DFT results

- ZrHfSi<sub>2</sub>O<sub>8</sub> (C222, No. 21), +0.5% uniaxial deformation along [100]: PBE (remark: without LO-TO splitting) highest zone-center phonon frequency 863 cm⁻¹ [lab value: unstrained ZrHfSi2O8 (alloy, I41/amd): highest zone-centre phonon = 1014 cm⁻¹ (Raman spectroscopy)]
- PtSSe (P-6m2, No. 187), at the lattice parameters of MoSSe: PBE+D3(BJ) mean distance to the nearest neighbour 2.503 Å, mean distance from the Pt site to its 6 nearest neighbours 2.503 Å
- 1T-SnSe<sub>2</sub>, strained +4.5% in shear between [1-100] and [11-20]: MACE-MPA-0+D3(BJ) (machine-learned potential) lowest optical phonon at the zone centre (negative if imaginary) 116.7 cm⁻¹
- ordered Hf<sub>0.5</sub>Zr<sub>0.5</sub>O<sub>2</sub> (P-4m2, No. 115): PBEsol formation energy -3.59 eV per atom
- ordered Si<sub>0.25</sub>Ge<sub>1.75</sub>Mo (Pm, No. 6): PBEsol density of states within about 0.4 eV of the Fermi level 0.140 states/eV per atom
- Ga<sub>2</sub>In<sub>2</sub>N<sub>3</sub>As (Pm, No. 6): PBE bulk modulus 105 GPa
- NbS2, sheet, +6% biaxial strain in its plane: PBEsol mean distance to the nearest neighbour 2.513 Å, height between the outermost atoms 2.993 Å, shortest distance from S to its first shell of neighbours 2.513 Å, longest distance from S to its first shell of neighbours 2.513 Å
- SnMgO<sub>2</sub> (P4mm, No. 99): LDA calculated smallest direct gap 1.575 eV
- BaSrTi2O6 (P4/mmm), +1.2% biaxial strain in the (100) plane: PBEsol energy relative to the unstrained cell 3.611 meV/atom, mean in-plane stress, positive in tension 4.135 GPa
- CuAg<sub>3</sub>I<sub>4</sub> (P-43m, No. 215), biaxially strained by +1.6% in the (110) plane: PBE density 5.367 g/cm³, mean distance to the nearest neighbour 2.743 Å, shortest distance from Ag to its first shell of neighbours 2.877 Å, longest distance from Ag to its first shell of neighbours 2.884 Å, strain normal to the (110) plane -1.701 %
- TiScC<sub>2</sub> (R-3m, No. 166), +1% uniaxial deformation along [0001]: PBEsol lattice constant a 3.127 Å, lattice constant c 15.72 Å, density 4.372 g/cm³, mean distance to the nearest neighbour 2.202 Å, shortest distance from Ti to its first shell of neighbours 2.171 Å, longest distance from Ti to its first shell of neighbours 2.171 Å
- InGa3Sb4 (I-42m), I-42m order: PET-OMat-S (machine-learned potential) shear modulus (Hill average) 24.15 GPa, Young's modulus (Hill average) 60.70 GPa, highest zone-centre vibration of the computed cell 206.2 cm⁻¹, energy relative to the P-4m2 order -1.219 meV/atom, Poisson's ratio (Hill average) 0.257, Vickers hardness (empirical estimate) 3.646 GPa
- dolomite-type MgCdC2O6 (R-3), +3.6% shear strain between [1-100] and [0001]: WC (remark: doubtful) hole mass (harmonic mean over directions) 2.646 m_e
- V<sub>4</sub>CN<sub>3</sub> (P3m1, No. 156), -0.75% uniaxial deformation along [11-20]: PBE volume 10.9 Å³ per atom
- AgSbTi<sub>2</sub>O<sub>6</sub> (R3, No. 146), biaxially strained by -1.5% in the (0001) plane: MACE-MPA-0 (machine-learned potential) (remark: doubtful: it relaxed to a cell whose proportions differ from the given one's by over 8%) volume 14.6 Å³ per atom
- ordered ZnTe<sub>0.75</sub>Se<sub>0.25</sub> (P-43m, No. 215): r2SCAN volume 27.1 Å³ per atom
- TiZrMg<sub>2</sub>O<sub>6</sub> (P4/mmm, No. 123), input structure: Cmmm, pressure: 5 GPa: LDA volume 11.7 Å³ per atom
- high quartz (SiO<sub>2</sub>), P = 4 GPa: CHGNet 0.3.0 (machine-learned potential) volume 13.6 Å³ per atom [lab value: SiO2 (P6222) at ambient pressure: volume = 13.23 Å³/atom (diffraction)]
- YAlO3 (R3): PBEsol density 4.763 g/cm³, mean distance to the nearest neighbour 1.985 Å, lattice constant a 5.384 Å, lattice constant c 13.66 Å, mean distance from the Y site to its first shell of neighbours 2.209 Å [lab value: YAlO3 (orthorhombic, Pnma): density = 5.35 g/cm³ (single crystal, undoped)]
- V<sub>3</sub>Na<sub>2</sub>S<sub>6</sub>Te (P-62m, No. 189): r2SCAN (remark: doubtful: the average over energy may be far from the value at the Fermi level itself, and can even change the other way) density of states within about 0.4 eV of the Fermi level 0.417 states/eV per atom
- SiC (Pmma, No. 51): PET-OMAD-S (machine-learned potential) (remark: doubtful: it relaxed to a cell whose proportions differ from the given one's by over 8%) volume 10.6 Å³ per atom [lab value: SiC (R3m): volume = 10.33 Å³/atom (diffraction)]
- ordered Ga<sub>0.5</sub>Al<sub>0.5</sub>Sb (P3m1, No. 156): PBEsol+D3(BJ) volume 27.9 Å³ per atom
- ZrI<sub>4</sub> (P-43m, No. 215), biaxially strained by +2% in the (001) plane: GW (G₀W₀@PBE) calculated smallest direct gap 4.501 eV
- MoTiSi<sub>2</sub> (Pmn2<sub>1</sub>, No. 31): vdW-DF2 calculated band gap 0.00 eV